Simulation summary

compound  space group  case  observed  functional  volume per atom [A^3/atom]
ordered Sc0.75Al0.25N  R-3m  ε_[11-20] = -1%, uniaxial  -  DFT-PBEsol  10.4
ordered Sn0.25Si0.25Ge0.5  P-4m2  -1% isotropic strain within the (001) plane  -  DFT (LDA)  24.2
SnPtS4  P2/m  -  -  PBE+D3(BJ)  20.1
PbCaHf2O6  P4/mmm  -  -  MACE-MPA-0 (machine-learned potential)  14.1
Au2PbP2  Cmcm  -1.5% isotropic strain within the (010) plane  unstrained Au2PbP2 (Cmcm): volume 20.64 Å³/atom (diffraction)  PET-OMat-S (machine-learned potential)  21.2
Ca3AsSb  Pm-3m  +2.4% uniaxial strain along [110]  -  DFT-PBEsol  32.3
T-La2CuO4  I4/mmm  ε_[001] = +1%, uniaxial  unstrained La2CuO4 (Cmce): volume 13.63 Å³/atom (diffraction)  PET-MAD-S 1.6 (machine-learned potential)  13.4
Ge2BiInS5  P3m1  -  -  r2SCAN+rVV10+SOC  22.4
BaSrHfZrO6  F-43m  +2% biaxial strain in the (001) plane  -  DFT-PBE  15.1
ZrCl4  P2/c  4 GPa  ZrCl4 (P2/c) at ambient pressure: volume 27.82 Å³/atom (diffraction)  PBE+D3(BJ)  23.1
ordered Sn0.5Ge0.5TiO4  P3  6 GPa  -  rigid-ion Morse (force field)  19.4
ordered In0.75Ga0.25Te0.5Se0.5  P3m1  -  -  r2SCAN+rVV10  31.2
Ba2CoVO6  Pmm2  -  -  PET-OMat-S (machine-learned potential)  13.3
PdAuAgPb  R-3m  5 GPa  -  DFT-PBE  18.6
Ta2W3  Fmmm  +1.2% isotropic strain within the (010) plane  -  SevenNet-0 (machine-learned potential)  17.0
ZrTi5N6  C2/m  ε_[100] = +1.2%, uniaxial  -  PET-OMat-S (machine-learned potential)  10.1
NiAuIn2  P2/m  -0.75% biaxial strain in the (100) plane  -  PET-OMat-S (machine-learned potential)  20.2
ordered Si0.5Ge0.5  Ama2  -  -  DFT-PBE  22.1
ordered Cd0.5Zn0.5Se  R3m  -  -  PBE+U  26.7
ordered Mg0.375Zn0.625O  Cm  -  -  vdW-DF2  13.5
Cu3PSb  P3m1  at 2 GPa  -  DFT-PBEsol  15.6
ordered PbS0.5Te0.5  R3m  -  -  DFT-PBEsol  37.8
SiO2  P6322  -1.2% isotropic strain within the (0001) plane  unstrained SiO2 (P3121): volume 12.58 Å³/atom (diffraction)  non-SCC DFTB (tight binding)  14.4
Al3As2Sb  P3m1  -3% isotropic strain within the (11-20) plane  -  PBE+D3  24.2